DFT results

With LDA, we obtain for Cd2Sc2O5 [P-3m1] (at 4 GPa) a theoretical band gap of 1.50 eV. With GGA-PBE, we obtain for rutile-type ZrO2 [P42/mnm] a theoretical band gap of 3.58 eV. Experimentally, ZrO2 (phase not stated) has a band gap of 5.8 eV (indirect). Calculations on alpha-quartz SiO2 [P3221] with GW (G0W0 from PBE) yield a theoretical band gap of 8.83 eV. As measured, SiO2 (P3221) has a band gap of 9.0 eV (quartz, approximate). With PBE+D3(BJ), we obtain for wurtzite AlSb (-1.5% biaxial strain in the (0001) plane) a theoretical band gap of 1.03 eV. Experiment gives unstrained AlSb (phase not stated) a band gap of 1.6 eV (indirect, approximate absorption edge, optical absorption). Calculations on Al4N3P [P-6m2] with HSE yield a theoretical band gap of 1.19 eV. Calculations on K2PtH6 [Fm-3m] with RPBE yield a theoretical band gap of 4.17 eV. With LAK, we obtain for VSiC2 [P63mc] (on the lattice of TaSiC2) a theoretical band gap of 0.00 eV. Calculations on tetragonal ZrOS [P4/nmm] (-1% biaxial strain in the (001) plane) with GW (G0W0 from PBE) yield a theoretical band gap of 1.71 eV. With rVV10, we obtain for GeS2 [Ibam] (-1.2% biaxial strain in the (001) plane) a theoretical band gap of 1.38 eV. Experiment gives unstrained GeS2 (amorphous, glass) an optical gap of 3.2 eV (approximate). With PBE+D3, we obtain for B1 LaS a theoretical band gap of 0.00 eV. Experimentally, it has a band gap of 0 eV (a metal, no gap). Calculations on wurtzite CdSe [P63mc] with HSE06@PBE yield a theoretical band gap of 1.29 eV. In experiments on it, the band gap is 1.7 eV (bulk). Calculations on PbH2 [Pnma] with GGA-PBE yield a theoretical band gap of 0.84 eV. With B3LYP, we obtain for CuNbO3 [R-3c] a theoretical band gap of 1.74 eV. As measured, CuNbO3 (C2/m) has a band gap of 2.0 eV. With GGA-PBEsol, we obtain for Cs2TeCl6 [Fm-3m] (on the lattice of Rb2TeCl6) a theoretical band gap of 2.43 eV. Measurements on unstrained Cs2TeCl6 (Fm-3m) find an optical gap of 3.15 eV (powder, 300 K, UV-vis absorption). With GGA-PBEsol, we obtain for Pb2ZrTiO6 [P4mm] a theoretical band gap of 2.34 eV. Calculations on Ti4O5 [I4/m] (at 12 GPa) with PW91 yield a theoretical band gap of 0.00 eV. With LDA (VWN), we obtain for a sheet of GaSb a theoretical band gap of 0.00 eV. Calculations on Pb2ZrSnO6 [P4mm] with r²SCAN yield a theoretical band gap of 2.83 eV. With GGA-PBE, we obtain for La2YLuO6 [P3m1] a theoretical band gap of 4.09 eV. Calculations on Li6CdCl8 [Fm-3m] with r²SCAN yield a theoretical band gap of 4.69 eV. Calculations on ordered As2Se0.5S0.5 [P-3m1] with optB88-vdW yield a theoretical band gap of 0.00 eV. With GGA-PBE, we obtain for Ge2Si [P3m1] a theoretical band gap of 0.47 eV. With HSE06@PBE, we obtain for perovskite KZnF3 [Pm-3m] (-1% uniaxial strain along [001]) a theoretical band gap of 6.28 eV. Calculations on Na6CdBr8 [Fm-3m] (on the lattice of Na6CdCl8) with HSE yield a theoretical band gap of 4.62 eV. Calculations on ordered Mg0.5Zn0.5Cl2 [C2/m] (+1.6% biaxial strain in the (100) plane, other dimensions held) with PBE+D3(BJ) yield a theoretical band gap of 4.29 eV. With PBEsol+D3(BJ), we obtain for monoclinic InSe [C2/m] a theoretical band gap of 0.52 eV. In experiments on InSe (phase not stated), the band gap is 1.3 eV (300 K). Calculations on a sheet of ZrS2 with r²SCAN yield a theoretical band gap of 1.58 eV. With r²SCAN, we obtain for CoAl [P-3m1] a theoretical band gap of 0.00 eV. In the lab, CoAl (Pm-3m) shows a band gap of 0 eV (metallic, no gap). With HSE06@PBE, we obtain for Rh2O3(II)-type In2O3 a theoretical band gap of 2.16 eV. In the lab, In2O3 (Ia-3) shows a band gap of 2.6 eV. With GGA-PBEsol, we obtain for ordered PtGe0.5Si0.5 [Pmc21] (+2% biaxial strain in the (001) plane, other dimensions held) a theoretical band gap of 0.00 eV. With HSE, we obtain for WMoSe3Te [P3m1] a theoretical band gap of 1.11 eV. With GGA-PBE, we obtain for marcasite FeS2 [Pnnm] (-1% biaxial strain in the (001) plane) a theoretical band gap of 0.92 eV.